ScGa2N3 (scandium gallium nitride) in P3m1 was studied in GGA-PBEsol, where its volume equals 12.5 Å^3/atom.
B19′ NiTi ((010) biaxial strain, ε = -1.5%) was studied in r²SCAN, where its volume equals 13.3 Å^3/atom. As measured, unstrained NiTi (P21/m) has a volume of 13.64 Å³/atom (diffraction).